First-principles data

formula, symmetry, case, functional, remark, result, experimental value
MgAgKSeS, P1̄, -, SOGGA, -, calculated minimum vertical band gap 2.144 eV, -
Sn5SSe3Te, R3m, -0.75% uniaxial strain along [0001], DFT-HSE06, "doubtful: the k-points may have missed a band edge, or a crossing of bands", calculated minimum vertical band gap 0.337 eV, -
pseudobrookite-type TiAl₂O₅, -, -, HISS, -, calculated minimum vertical band gap 5.802 eV, -
Sc2S2Te, P-3m1, -, DFT-HSE06, -, calculated minimum vertical band gap 2.099 eV, -
CdAg₂GeS₄, I4̄2m, +1% [100] uniaxial strain, DFT-HSE06, -, calculated minimum vertical band gap 1.637 eV; strain energy 0.237 meV per atom; uniaxial tensile stress (negative in compression) 0.328 GPa, unstrained CdAg2GeS4 (Pna21): band gap = 2.32 eV (UV/vis/NIR diffuse reflectance)
MgCN2, R-3m, -1.6% uniaxial strain along [11-20], GLLB-SC, -, calculated minimum vertical band gap 7.191 eV, -
GaInMg₄Sb₂N₈, Pm, -, DFT-r2SCAN, -, calculated minimum vertical band gap 1.676 eV, -
SnAg₂MgSe₄, I4̄2m, +1% equibiaxial strain in (100), DFT-HSE06, -, calculated minimum vertical band gap 1.025 eV; strain energy 0.664 meV per atom; ⟨σ∥⟩ (tension positive) 0.383 GPa, -
InScO₃, P6₃/mmc, -, B1WC, -, calculated minimum vertical band gap 3.730 eV, -
Al₂GaInN₄, I4̄2m, "+2.4% (001) biaxial strain, out-of-plane dimension fixed", GW (G0W0 from r2SCAN), -, calculated minimum vertical band gap 2.991 eV, -
AlGa₂B₃N₂P₄, Cm, "+1.5% (001) biaxial strain, out-of-plane dimension fixed", DFT-HSE06, -, calculated minimum vertical band gap 1.010 eV; strain energy 6.375 meV per atom; ⟨σ∥⟩ (tension positive) 5.044 GPa, -
Ga₄PAs₂Sb, I4̄, -2% [110] uniaxial strain, DFT-HSE06, -, calculated minimum vertical band gap 1.103 eV; strain energy 3.590 meV per atom; uniaxial tensile stress (negative in compression) -2.458 GPa, -
ordered ZnS₀.₅Se₀.₅, P3m1, -, LDA+U, -, calculated minimum vertical band gap 1.873 eV, -
KNbO3, P4mm, "+2% uniaxial strain along [001], other dimensions held", DFT-HSE06, -, calculated minimum vertical band gap 3.929 eV, -
Mg₂CaSb₂, P3̄m1, pressure: 2 GPa, GLLB-SC, -, calculated minimum vertical band gap 2.398 eV, -
RbKBaSrCl6, R3, -, DD-r2SCANH, -, calculated minimum vertical band gap 8.838 eV, -
TiSi4C5, Imm2, -, GLLB-SC, -, calculated minimum vertical band gap 2.261 eV, -
BSb, P4₂/mnm, -, GLLB-SC, -, calculated minimum vertical band gap 1.159 eV, -
C4S6, P21/c, -, evGW0@r2SCAN, -, calculated minimum vertical band gap 3.110 eV, -
AlBNP, Pmc21, +2% biaxial strain in the (001) plane, AM05, -, calculated minimum vertical band gap 0.829 eV, -
Cd₅S₂Se₂Te, I4̄m2, -, DFT-PBEsol, -, calculated minimum vertical band gap 0.418 eV, -
ScAsO₄, Cmmm, -, DFT-HSE06, -, calculated minimum vertical band gap 2.662 eV, -
AuIn₂ScO₆, P1̄, -, DFT-HSE06, -, calculated minimum vertical band gap 3.460 eV, -
Bi₂O₂Se, I4/mmm, -, DFT-HSE06, -, calculated minimum vertical band gap 2.180 eV, -